Computed values

Q: What does r²SCAN give for the (102) surface of VS3 in Pnnm?
A: The surface energy γ is 0.5 J/m^2.

Task: estimate the r²SCAN result for K₆NaMg₇H₈F₁₃ in Cm.
Answer: average volume per atom 12 Å³/atom

Q: What does r²SCAN+rVV10, Reuss's bound at 300 K give for Li₂C₂ (lithium carbide) in Immm?
A: The bulk modulus (Reuss bound) at 300 K calculated with r²SCAN is 38.2 GPa.
When it is measured, the bulk modulus is 39 GPa (powder, synchrotron XRD in a diamond anvil cell).

Q: What does r²SCAN+rVV10 give for LaInTe in P4/nmm?
A: The net spin moment is 0.0 μB/atom.